Computed values

crystal	symmetry	case	method	remark	result	expt.
rhombohedral Cs2CdS2O6	R-3m, no. 166	-	GGA-PBEsol	doubtful	hole conductivity effective mass (directional harmonic mean) 5.309 mₑ	-
monoclinic ordered AlTa0.5Nb0.5S4	C2, no. 5	+1.5% (001) biaxial strain	HSE06@PBE	-	computed E_g 2.7 eV	-
cubic Hg3NF3	Pm-3m, no. 221	-	GGA-PBEsol	-	lowest optical phonon frequency at Γ (imaginary shown as negative) 34.29 cm-1	-
cubic MgNiO2	Fd-3m, no. 227	in the unit cell of FeNiO2	GGA-PBE	-	average nearest-neighbor distance 2.117 angstrom; average of the 6 shortest interatomic distances from the Mg site 2.113 angstrom	-
monoclinic ordered GeSe0.75S0.25	Pc, no. 7	-	r²SCAN	-	computed E_g 1.0 eV	GeSe0.75S0.25 (alloy, Pnma): band gap = 1.27 eV (nanostructure, diffuse reflectance)
MgCd2ZnO4	Cm	at 20 GPa	PET-OMAD-S (machine-learned potential)	-	mean atomic volume 10 Å^3/atom	-
ordered AlTe0.25Se0.5S0.25	-	free-standing 2D crystal, +1% in-plane uniaxial strain perpendicular to the shortest lattice vector	PBEsol+D3	doubtful	CBM depth below vacuum 3.9 eV	-
rhombohedral InAlO3	R3c, no. 161	-	r²SCAN	-	electron band mass 0.30 mₑ	-
rhombohedral ordered In0.6Ga0.4Sb	R3m, no. 160	-1% (0001) biaxial strain	GGA-PBEsol	-	mean atomic volume 32 Å^3/atom	-
cubic LaAlO3	Pm-3m	-	GGA-PBE	-	lowest optical phonon frequency at Γ (imaginary shown as negative) 134.6 cm-1	-
trigonal Al3PAs2	P3m1, no. 156	-	PET-MAD-S 1.6+D3(BJ) (machine-learned potential)	-	second-order elastic constant C44 37.08 GPa; Poisson's ratio (Voigt–Reuss–Hill average) 0.259; empirical Vickers hardness estimate 6.393 GPa; longitudinal wave velocity of the polycrystalline aggregate 6.255 km/s; aggregate shear-wave velocity V_S 3.568 km/s; Debye temperature from elastic wave velocities 422.7 K	-
InGa3N3Sb	P3m1	-1.6% biaxial strain in the (0001) plane	rVV10	-	unit cell dimension a 3.194 angstrom; cell length c 14.68 angstrom; D_calc 6.247 g/cm3; average nearest-neighbor distance 2.099 angstrom; smallest first-neighbour distance of indium 2.268 angstrom; longest In–neighbour distance in the first coordination sphere 2.268 angstrom	-